Within optB88-vdW, neodymium orthoferrite (NdFeO$_{3}$) is found to have a formation energy of -2.64 eV/atom. Measurements on NdFeO3 (Pnma) find a formation enthalpy of -1362 kJ/mol (298.15 K). TlHgCl$_{3}$ (space group Pnma, no. 62) was studied in rev-vdW-DF2, where its formation energy equals -0.91 eV/atom.